Simulation summary

rutile titanium(IV) oxide, (110) surface plane, slab thickness = 9.7 Å | r2SCAN meta-GGA | IP 7.8 eV; vs lab value: ionisation energy 8 eV ((110) face)
In2CS [R3m, No. 160] | PET-OMat-S (machine-learned potential) | elastic stiffness constant C44 21.09 GPa
Mg2YB6 [P2/m], Lu substituting for Y, 1 in 4 | PET-OMat-S (machine-learned potential) | substitution energy -0.4 eV
rhombohedral elemental antimony, (10-11) surface plane, slab thickness = 10.8 Å | DFT (PBEsol) (remark: doubtful: it includes the strain energy of another functional's geometry) | surface energy per unit area 0.4 J/m^2
V2Cl3Br3, sheet | r²SCAN+rVV10 (remark: doubtful) | vacuum work function 6.2 eV
SnVO4 [Cmmm, No. 65], (100) surface plane, slab thickness = 13.0 Å | vdW-DF-C09 (remark: doubtful: it includes the strain energy of another functional's geometry) | surface energy per unit area 1.2 J/m^2
cubic perovskite rubidium trifluorozincate [Pm-3m, No. 221], neutral H_i defect, 35-atom supercell, elemental reference states | PBE+D3(BJ) (remark: doubtful: it includes the strain energy of another functional's geometry) | ΔEf 3.3 eV
Ta2Ti3Si3 [Ama2, No. 40] | DFT (PBEsol) | formation energy from the elements -0.7 eV per atom
Ca2RbCs4As3 [I4/mmm, No. 139] | PET-MAD-S 1.6+D3(BJ) (machine-learned potential) | bulk elastic modulus 21 GPa
hcp elemental manganese [P6_3/mmc, No. 194], (0001) surface plane, slab thickness = 8.0 Å | MEAM (force field) | surface energy per unit area 1.3 J/m^2
ordered InP0.5As0.5 [R3m, No. 160], Pb_In defect (next to 1 As and 3 P), site fraction 1/14 | DFT (PBE) | length of lattice vector a 4.317 Å | average bond length at the dopant site (4 nearest neighbors) 2.761 Å
PdNi [Pmmn], (001) surface, 5.4 Å film | SevenNet-0 (machine-learned potential) | surface energy per unit area 1.5 J/m^2
ordered PtGe0.5Si0.5 [Pmn2_1, No. 31] | PET-OMAD-S (machine-learned potential) | bulk elastic modulus 175 GPa
sphalerite-type cadmium(II) selenide | Stillinger-Weber (force field) | atomic volume 28 Å³ per atom; vs lab value: CdSe (P63mc): volume 28.05 Å³/atom (diffraction)
In3Ga3P5As [Cm] | MACE-MPA-0 (machine-learned potential) | Hill-averaged shear modulus GH 32.98 GPa | polycrystalline Young's modulus (Hill) 85.34 GPa | ν_VRH 0.294 | Vickers hardness (empirical model) 4.980 GPa
ordered Si0.5Ge0.5 [Imm2, No. 44], Sb_Ge defect, site fraction 1/16 | RPBE (remark: doubtful: it includes the strain energy of another functional's geometry) | substitution energy 0.8 eV
MoP [P-6m2] | DFT-LDA | density of electronic states g(E) within roughly 0.2 eV on either side of the Fermi level 0.378 states/eV per atom | average vF 6.409 10⁵ m/s
marcasite-type osmium diphosphide [Pnnm, No. 58], (010) surface plane, slab thickness = 5.9 Å | DFT (PBEsol) | IP 5.1 eV
WTa2Si6 [C222, No. 21], (001) surface plane, slab thickness = 6.5 Å | DFT (PBE) | vacuum work function 4.0 eV
ordered Sn0.5Ge0.5 [Pmma, No. 51], (001) surface plane, 12.5 Å thick hydrogen-passivated film | RPBE (remark: doubtful) | density of electronic states g(E) within roughly 0.2 eV on either side of the Fermi level 0.043 states/eV per atom
W2PN3 [Cm, No. 8] | PET-OMat-S (machine-learned potential) | Hill-averaged shear modulus GH 152.4 GPa | polycrystalline Young's modulus (Hill) 387.6 GPa | largest normal-mode wavenumber at the simulation cell's Brillouin-zone center 1035 cm-1 | enthalpy of mixing ΔH_mix from the P-6m2 end members WN2 and WP2 104.4 meV atom⁻¹ | ν_VRH 0.272 | polycrystalline longitudinal sound velocity 6.684 km s⁻¹
VNb2CN2 [I4/mmm, No. 139], neutral Vac_Nb defect, 30-atom supercell, elemental reference states | optB88-vdW (remark: doubtful: it includes the strain energy of another functional's geometry) | ΔEf 1.3 eV
Ge3Sn2SiN8 [Pm, No. 6], neutral V_Ge defect (site 3 of 3), 28-atom host supercell | DFT (PBEsol) | mean radial shift ⟨Δr⟩ of the defect's first neighbours (negative if inward) 0.013 Å | largest displacement magnitude among host-lattice atoms 0.527 Å
PbSiC2 [P-4m2, No. 115], neutral Pb_Si defect, 32-atom supercell, elemental reference states | DFT (PBE) | ΔEf 3.0 eV
ordered In0.5Ga0.5Se [P6_3mc, No. 186], 2D form, layer count 1 | rSCAN (remark: doubtful) | IP 6.2 eV
NaAlGe [P4/nmm] | DFT (PBEsol) | atomic volume 21 Å³ per atom; vs lab value: volume 21.46 Å³/atom (diffraction)
Sn2SSe [Amm2], sheet, 1 layer | DFT-LDA (remark: doubtful) | calculated bandgap energy 0.8 eV
Ti4CN [Cmmm, No. 65], (100) surface plane, slab thickness = 7.1 Å | DFT (PBE) | calculated bandgap energy 0.0 eV
Al6ThLu [P-6m2, No. 187], neutral V_Al defect (12-fold site), 24-atom supercell, elemental reference states | r2SCAN meta-GGA | ΔEf 1.7 eV
TiWSi2 [P-6m2, No. 187], (010) surface plane, slab thickness = 4.5 Å | DFT-LDA | vacuum work function 3.7 eV
Cd3Ca, (111) thin film, t ≈ 13 Å, outermost Ca atoms replaced with La | WC (remark: doubtful) | density of electronic states g(E) within roughly 0.2 eV on either side of the Fermi level 0.695 states/eV per atom
InGaSb2 [Pmn21], (100) surface, 4.5 Å film | r2SCAN meta-GGA | CBM depth below vacuum 3.8 eV